Computed values

When NaBeAs (space group P6<sub>3</sub>/mmc, no. 194) is calculated with LDA, the orientationally averaged electronic relative permittivity ε<sub>r</sub>,∞ is 8.495 and the polarization-averaged long-wavelength refractive index is 2.915. As measured, Si3N4 (P63/m) has an electronic permittivity of 4 and a refractive index of 2.05 (β, at 589 nm, least principal value). We ran r2SCAN+D3(BJ) on beta-Si<sub>3</sub>N<sub>4</sub> (space group P6<sub>3</sub>/m, no. 176) and found that its orientationally averaged electronic relative permittivity ε<sub>r</sub>,∞ is 4.005, its polarization-averaged long-wavelength refractive index is 2.001 and its optical anisotropy Δn (n<sub>e</sub> − n<sub>o</sub>) is 0.021. When YAsS<sub>2</sub> (space group Cm, no. 8) is calculated with r²SCAN (remark: doubtful), the orientationally averaged electronic relative permittivity ε<sub>r</sub>,∞ is 6.253 and the polarization-averaged long-wavelength refractive index is 2.501. Experimentally, unstrained Ge (Fd-3m) has an electronic permittivity of 15.6 (square of refractive index, optical refractive index) and a refractive index of 4.0034 (at 9720 nm, 300 K). We ran PBEsol on Ge (space group P4<sub>3</sub>2<sub>1</sub>2, no. 96) (sheared by +3.38% between the [110] and [001] axes) (remark: doubtful) and found that its orientationally averaged electronic relative permittivity ε<sub>r</sub>,∞ is 37.81 and its polarization-averaged long-wavelength refractive index is 6.149. When CsCd<sub>2</sub>BO<sub>3</sub>Cl<sub>2</sub> (space group R32, no. 155) is calculated with LDA+U, the orientationally averaged electronic relative permittivity ε<sub>r</sub>,∞ is 2.596, the polarization-averaged long-wavelength refractive index is 1.611 and the optical anisotropy Δn (n<sub>e</sub> − n<sub>o</sub>) is -0.006. When NaBrCl<sub>2</sub> (space group P6<sub>3</sub>/mmc, no. 194) is calculated with PBEsol+D4, the orientationally averaged electronic relative permittivity ε<sub>r</sub>,∞ is 3.302, the polarization-averaged long-wavelength refractive index is 1.817 and the optical anisotropy Δn (n<sub>e</sub> − n<sub>o</sub>) is 0.795. We ran PBEsol on ZrAuGa (space group F-43m, no. 216) (remark: doubtful) and found that its orientationally averaged electronic relative permittivity ε<sub>r</sub>,∞ is 22.68 and its polarization-averaged long-wavelength refractive index is 4.763. We ran r²SCAN on Pb<sub>2</sub>CdS<sub>3</sub> (space group Immm, no. 71) and found that its orientationally averaged electronic relative permittivity ε<sub>r</sub>,∞ is 11.53 and its polarization-averaged long-wavelength refractive index is 3.396. We ran r2SCAN+D4 on Rb<sub>2</sub>LiInBr<sub>2</sub>Cl<sub>4</sub> (space group P-1, no. 2) and found that its orientationally averaged electronic relative permittivity ε<sub>r</sub>,∞ is 2.791 and its polarization-averaged long-wavelength refractive index is 1.671. We ran PBEsol on Al<sub>2</sub>CF<sub>2</sub> (space group P-3m1, no. 164) (remark: doubtful) and found that its orientationally averaged electronic relative permittivity ε<sub>r</sub>,∞ is 3.439 and its polarization-averaged long-wavelength refractive index is 1.854. When BeCdSn<sub>2</sub>P<sub>4</sub> (space group I-4, no. 82) is calculated with PBEsol (remark: doubtful), the orientationally averaged electronic relative permittivity ε<sub>r</sub>,∞ is 12.21, the isotropic average of the lattice thermal conductivity tensor at 300 K is 18.66 W/m·K, the basal-plane (⊥ c) lattice thermal conductivity at T = 300 K is 19.22 W/m·K, the c-axis component of the lattice thermal conductivity tensor at 300 K is 17.53 W/m·K, the orientation-averaged phonon thermal conductivity at 300 K for isotopically pure material is 19.78 W/m·K and the polarization-averaged long-wavelength refractive index is 3.495. We ran PBEsol on Mg2Zn4SeS4Te (space group P3) and found that its orientationally averaged electronic relative permittivity ε<sub>r</sub>,∞ is 5.984, its polarization-averaged long-wavelength refractive index is 2.446 and its optical anisotropy Δn (n<sub>e</sub> − n<sub>o</sub>) is -0.026. We ran r²SCAN on Ag3NbSeTe3 (space group R3m) (on the lattice of K3NbSeTe3) (remark: doubtful) and found that its orientationally averaged electronic relative permittivity ε<sub>r</sub>,∞ is 6.820 and its polarization-averaged long-wavelength refractive index is 2.611. In the lab, KHF2 (I4/mcm) shows a refractive index of 1.354 (single crystal, at 589 nm, in the basal plane). When KHF<sub>2</sub> (space group R-3m, no. 166) is calculated with PBEsol, the orientationally averaged electronic relative permittivity ε<sub>r</sub>,∞ is 1.718, the polarization-averaged long-wavelength refractive index is 1.310 and the optical anisotropy Δn (n<sub>e</sub> − n<sub>o</sub>) is 0.046. Experimentally, Ge3N4 (Fd-3m) at ambient pressure has a refractive index of 2.4 (Brillouin scattering combined with laser ultrasonics). When cubic spinel Ge<sub>3</sub>N<sub>4</sub> (5 GPa) is calculated with LDA, the orientationally averaged electronic relative permittivity ε<sub>r</sub>,∞ is 6.715, the polarization-averaged long-wavelength refractive index is 2.591 and the optical anisotropy Δn (n<sub>e</sub> − n<sub>o</sub>) is 0.000. We ran PBEsol on RbNaMg<sub>2</sub>P<sub>2</sub> (space group P4mm, no. 99) (remark: doubtful) and found that its orientationally averaged electronic relative permittivity ε<sub>r</sub>,∞ is 6.685 and its polarization-averaged long-wavelength refractive index is 2.586.